When PtTiZr [P4/nmm, #129] is calculated with MS1, the volume per atom is 18 Å3/atom.
When wurtzite indium(III) antimonide (+0.75% [0001] uniaxial strain) is calculated with r2SCAN+D4+SOC, the volume per atom is 35 Å3/atom. Experimentally, unstrained InSb (F-43m) has a volume of 33.98 Å³/atom (diffraction).
We ran PET-OMAD-S (machine-learned potential) on C2K2Pt [P-3m1, #164] and found that its volume per atom is 23 Å3/atom.
We ran r2SCAN+rVV10 on InNaSe2 [P-3m1, #164] (-2% (0001) biaxial strain) and found that its volume per atom is 23 Å3/atom. Experimentally, unstrained InNaSe2 (R-3m) has a volume of 23.79 Å³/atom (diffraction).
When Hg4S3Te [Amm2, #38] is calculated with DFT-HSE06, the volume per atom is 28 Å3/atom.
When AlPtSr2 [R3m, #160] is calculated with HISS, the volume per atom is 34 Å3/atom.
We ran DFT-r2SCAN on BCaRh2Zn2 [P4/mmm, #123] and found that its volume per atom is 16 Å3/atom.
We ran DFT-PBEsol on Al4As2InP3 [Imm2, #44] and found that its volume per atom is 22 Å3/atom.